Simulation summary

SCAN0 run on ScCuHfSe4 [Imma] finished: calculated widest gap in the density of states around EF = 1.446 eV, calculated gap between the highest occupied and lowest unoccupied levels = 1.446 eV
mBJ run on WSeS [P-6m2, #187] finished: calculated widest gap in the density of states around EF = 0.788 eV, calculated gap between the highest occupied and lowest unoccupied levels = 0.788 eV [expt.: WSeS (P3m1): optical gap 1.84 eV (film, 1 layer, photoluminescence band centre)]
HSE06+D3(BJ) run on W3MoS3Se5 [Pm, #6], neutral interstitial sulfur, 24-atom supercell finished: calculated widest gap in the density of states around EF = 1.166 eV, calculated gap between the highest occupied and lowest unoccupied levels = 1.166 eV
DFT-HSE06 run on MgAl2O4 [Cmcm], Sb substituting for Al, 1 in 12 finished: calculated widest gap in the density of states around EF = 3.873 eV, calculated gap between the highest occupied and lowest unoccupied levels = 3.873 eV
DFT-HSE06 run on In8PAs6Sb [Fmm2, #42], neutral vacancy on the indium sublattice (next to 3 As and 1 Sb), 32-atom supercell finished: calculated widest gap in the density of states around EF = 0.293 eV, calculated gap between the highest occupied and lowest unoccupied levels = 0.000 eV
HISS run on α-B [R-3m], Fe substituting for B (6-fold site), 1 in 48 finished: calculated widest gap in the density of states around EF = 1.515 eV, calculated gap between the highest occupied and lowest unoccupied levels = 1.515 eV, net spin magnetization integrated over the cell = 1 μB, maximum local spin moment = 0.836 μB [expt.: undoped B (β-rhombohedral, R-3m): band gap 1.56 eV]
HSE06+D3(BJ) run on HfSn3S2Se6 [Pm], As substituting for S (next to 1 Hf and 2 Sn), 1 in 4 finished: calculated widest gap in the density of states around EF = 0.293 eV, calculated gap between the highest occupied and lowest unoccupied levels = 0.000 eV
DFT (LDA) run on RbKPdC2 [P3m1, #156], nitrogen substitutional on carbon (site 2 of 2), on 1 of 12 sublattice sites finished: calculated widest gap in the density of states around EF = 1.384 eV, calculated gap between the highest occupied and lowest unoccupied levels = 0.000 eV
DD-r²SCANH run on YBiCl6 [C2, #5], sulfur substitutional on chlorine (site 2 of 3), on 1 of 24 sublattice sites (remark: doubtful) finished: calculated widest gap in the density of states around EF = 3.495 eV
WC run on Sr2OsO6 [P-3, #147] finished: calculated widest gap in the density of states around EF = 0.926 eV, calculated gap between the highest occupied and lowest unoccupied levels = 0.926 eV
PBE0 run on delafossite CuInO2, germanium substitutional on oxygen, on 1 of 26 sublattice sites finished: calculated widest gap in the density of states around EF = 2.065 eV, calculated gap between the highest occupied and lowest unoccupied levels = 2.065 eV, net spin magnetization integrated over the cell = 2 μB, maximum local spin moment = 0.526 μB
r²SCAN+rVV10 run on La2MnNiO6 [P21/c] finished: calculated widest gap in the density of states around EF = 1.602 eV, calculated gap between the highest occupied and lowest unoccupied levels = 1.602 eV [expt.: band gap 1.4 eV]
DFT-HSE06 run on FeSeO4 [Pmn2_1, #31], nitrogen substitutional on oxygen (site 1 of 3), 3.12% N doping (remark: not the ground state; doubtful) finished: calculated widest gap in the density of states around EF = 1.408 eV
WC run on HfSn2GeO8 [P-4m2], neutral O vacancy (next to 1 Ge and 2 Sn), 24-atom cell finished: calculated widest gap in the density of states around EF = 1.065 eV, calculated gap between the highest occupied and lowest unoccupied levels = 1.065 eV
DFT-HSE06 run on Ca3Mg2Cu2P4 [P-3m1, #164], neutral vacancy on the phosphorus sublattice (7-fold site), 33-atom supercell finished: calculated widest gap in the density of states around EF = 0.639 eV, calculated gap between the highest occupied and lowest unoccupied levels = 0.000 eV
r²SCAN+D3(BJ) run on Ga7AlTe3Se5 [P3m1], Cl substituting for Se (site 2 of 5), 1 in 15 (remark: doubtful) finished: calculated widest gap in the density of states around EF = 0.661 eV
DFT-r2SCAN run on Mg2Sc3GaO8 [Cm], S substituting for O (site 5 of 8), 1 in 16 finished: calculated widest gap in the density of states around EF = 3.420 eV, calculated gap between the highest occupied and lowest unoccupied levels = 3.420 eV
DFT-HSE06 run on Sr2SnO4 [P4_2/ncm, #138], arsenic substitutional on oxygen (site 3 of 3), on 1 of 16 sublattice sites finished: calculated widest gap in the density of states around EF = 2.506 eV, calculated gap between the highest occupied and lowest unoccupied levels = 0.000 eV [expt.: undoped Sr2SnO4 (Cmce): optical gap 4.6 eV (roughly, at an unstated temperature, by optical absorption)]
DFT-HSE06 run on MgZn3Te4 [Amm2, #38], cadmium substitutional on zinc (site 1 of 2), 5.56% Cd doping finished: calculated widest gap in the density of states around EF = 2.146 eV, calculated gap between the highest occupied and lowest unoccupied levels = 2.146 eV [expt.: undoped MgZn3Te4 (alloy, F-43m): band gap 2.4 eV (UV-vis-NIR transmittance)]
DD-r²SCANH run on RbK5As2 [P3m1, #156], neutral vacancy on the potassium sublattice (next to 3 As, 3 K and 3 Rb), 24-atom supercell (remark: doubtful: the run may have ended in a false, metastable or unconverged electronic or spin state) finished: calculated widest gap in the density of states around EF = 0.551 eV, calculated gap between the highest occupied and lowest unoccupied levels = 0.288 eV, maximum local spin moment = 0.142 μB
DFT-HSE06 run on Hg3Zn3SeTe5 [Pm, #6], lithium substitutional on mercury (site 2 of 3), on 1 of 6 sublattice sites finished: calculated widest gap in the density of states around EF = 0.925 eV, calculated gap between the highest occupied and lowest unoccupied levels = 0.000 eV
DFT-HSE06 run on Ba3In2P4 [C2/c] finished: calculated widest gap in the density of states around EF = 1.840 eV, calculated gap between the highest occupied and lowest unoccupied levels = 1.840 eV
WC run on Sr2SnSe4 [Ama2, #40], bismuth substitutional on selenium (4-fold site), on 1 of 16 sublattice sites (remark: doubtful) finished: calculated widest gap in the density of states around EF = 0.535 eV
HSEsol+SOC run on Ag2HgSnS2Se2 [C2, #5], gold substitutional on silver, 25% Au doping finished: calculated widest gap in the density of states around EF = 1.113 eV, calculated gap between the highest occupied and lowest unoccupied levels = 1.113 eV
DFT-HSE06 run on MgCd3S4 [P-4m2, #115], beryllium substitutional on magnesium, on 1 of 4 sublattice sites finished: calculated widest gap in the density of states around EF = 2.558 eV, calculated gap between the highest occupied and lowest unoccupied levels = 2.558 eV
AM05 run on CsMgInAs2 [C2/m, #12], neutral vacancy on the arsenic sublattice (3-fold site), 30-atom supercell finished: calculated widest gap in the density of states around EF = 0.443 eV, calculated gap between the highest occupied and lowest unoccupied levels = 0.000 eV
DFT-HSE06 run on KNa2SbCl6 [R3, #146], neutral vacancy on the chlorine sublattice (4-fold site), 30-atom supercell (remark: doubtful) finished: calculated widest gap in the density of states around EF = 1.859 eV
DFT-HSE06 run on zinc-blende ZnSe [F-43m], Ni substituting for Zn, 25% Ni (remark: doubtful: the cells may be in different spin or electronic states, so their differences needn't come from the stated change) finished: calculated widest gap in the density of states around EF = 0.857 eV, calculated gap between the highest occupied and lowest unoccupied levels = 0.000 eV, maximum local spin moment = 1.349 μB [expt.: undoped ZnSe (F-43m): band gap 2.58 eV (298 K)]
DFT-HSE06 run on CdZnTe2 [P3m1, #156] finished: calculated widest gap in the density of states around EF = 1.634 eV, calculated gap between the highest occupied and lowest unoccupied levels = 1.634 eV
r²SCAN+D4 run on KCuSe [P6_3/mmc, #194] finished: calculated widest gap in the density of states around EF = 0.655 eV, calculated gap between the highest occupied and lowest unoccupied levels = 0.655 eV
SCAN+rVV10 run on 2H-MoTe2 [P6_3/mmc, #194] finished: calculated widest gap in the density of states around EF = 0.907 eV, calculated gap between the highest occupied and lowest unoccupied levels = 0.907 eV [expt.: band gap 0.83 eV (2H hexagonal)]
DFT-r2SCAN run on stibnite Sb2S3 [Pnma, #62], germanium substitutional on sulfur (2-fold site), on 1 of 24 sublattice sites finished: calculated widest gap in the density of states around EF = 0.989 eV, calculated gap between the highest occupied and lowest unoccupied levels = 0.989 eV [expt.: undoped Sb2S3 (orthorhombic, Pnma): band gap 1.7 eV (300 K)]